Simulation summary

| Crystal | Symmetry | System | Method | Remark | Result | observed |
|---|---|---|---|---|---|---|
| α-GeSe | Pnma | freestanding sheet, 4 layers thick | rev-vdW-DF2 | - | ionization energy 4.7 eV | GeSe (orthorhombic layered, Pnma): ionisation energy 5.48 eV (XPS) |
| CdHgSeTe | P3m1 | (11-20) surface, 11.4 Å film | PBEsol+D3(BJ) | - | conduction band minimum below the vacuum level 4.2 eV | - |
| Cu₂InAlO₄(101̄0) surface | P3̄m1 | film 5.4 angstroms in thickness | r2SCAN+rVV10 | - | surface energy per unit area 0.9 J/m² | - |
| RhAl₃(110) surface | P4/mmm | film 8.0 angstroms in thickness | PBEsol | - | ⟨d_NN⟩ 2.599 Å; film thickness (nucleus to nucleus) 6.203 Å; minimum interatomic distance 2.514 Å | - |
| InAlSbBi | R3m | V_Sb (q = 0) defect, pure-element reservoirs, 28-atom supercell | PET-OMat-S+D3(BJ) (machine-learned potential) | - | formation enthalpy 2.1 eV | - |
| RhSi(010) surface | P2₁/c | film 9.2 angstroms in thickness | PBE | - | surface energy per unit area 1.7 J/m² | - |
| TiTaGe₂Si₂(110) surface | F222 | film 6.3 angstroms in thickness | LDA | - | surface energy per unit area 2.0 J/m² | - |
| PtCoO₂(112̄0) surface | R3̄m | film 5.6 angstroms in thickness | r2SCAN | - | surface energy per unit area 2.0 J/m² | - |
| RhRu₂(101̄1) surface | P3̄m1 | film 11.0 angstroms in thickness | PBEsol | - | E_vac − E_F 4.7 eV | - |
| HfZr₄C₂N₃ | Cm | O_C defect (next to 2 Hf and 4 Zr), substituted fraction x = 1/6 | r2SCAN | - | DOS near E_F (about ±0.4 eV) 0.253 states/eV per atom | - |
| SnGeSSe | P2₁/m | freestanding sheet, 1 monolayer | HSE06@PBE | - | calculated min. direct gap 1.774 eV | - |
| InAlPSb | R3m | Sn_Sb defect, substituted fraction x = 1/7 | r2SCAN | - | a 4.256 Å; length of lattice vector c 21.02 Å; mean dopant-site bond length (CN = 4) 2.661 Å; relative variation of the volume per atom 0.036 % | - |
| AuAlC₂N₄(010) surface | C2/m | film 7.9 angstroms in thickness | PBE | - | conduction band minimum below the vacuum level 3.3 eV | - |
| Mo₂STe₃ | P3m1 | V_Te (q = 0) defect (site 2 of 3), pure-element reservoirs, 24-atom supercell | PBEsol | doubtful: it includes the strain energy of another functional's geometry | formation enthalpy 2.9 eV | - |
| rutile HfO₂ | P4₂/mnm | - | PBEsol | - | atomic volume 12 Å³ per atom | HfO2 (P21/c): volume 11.53 Å³/atom (diffraction) |
| InGaSc2N4 | P3m1 | neutral Ga-on-In antisite, 32-atom cell, from the pure elements | r2SCAN | - | formation enthalpy -0.9 eV | - |
| Ti2RuNiSi2 | R-3m | neutral Ni interstitial, 24-atom cell | LDA | - | maximum displacement of a host atom from its unrelaxed position 2.817 Å | - |
| CuSnO₂ | P4mm | freestanding sheet, 1 monolayer | PBE+D3(BJ) | doubtful | DOS near E_F (about ±0.2 eV) 0.237 states/eV per atom | - |
| La₃Sc | Imm2 | - | PBEsol | - | DOS near E_F (about ±0.2 eV) 1.718 states/eV per atom; average band velocity magnitude at E_F 2.159 10⁵ m/s | - |
| Hf₃TiS₈ | P2/m | freestanding sheet, 1 monolayer | rev-vdW-DF2 | - | ionization energy 6.4 eV | - |
| IrCu₆Al | P4/mmm | - | PBE | - | a 3.743 Å; length of lattice vector c 7.174 Å | - |
| Ga2AlP2As | Imm2 | neutral As-on-Ga antisite (next to 4 P), 30-atom cell, from the pure elements | PBEsol | - | formation enthalpy 2.3 eV | - |
| tungstenite (WS₂) | P6₃/mmc | freestanding sheet, 3 layers thick | PBE0@PBE | - | calculated min. direct gap 2.989 eV | bulk WS2 (P63/mmc): smallest direct gap 1.97 eV (spectroscopic ellipsometry) |
| Na₄HgP₂ | R3̄m | V_Na (q = 0) defect (10-fold site), pure-element reservoirs, 28-atom supercell | LDA | doubtful: it includes the strain energy of another functional's geometry | formation enthalpy 1.8 eV | - |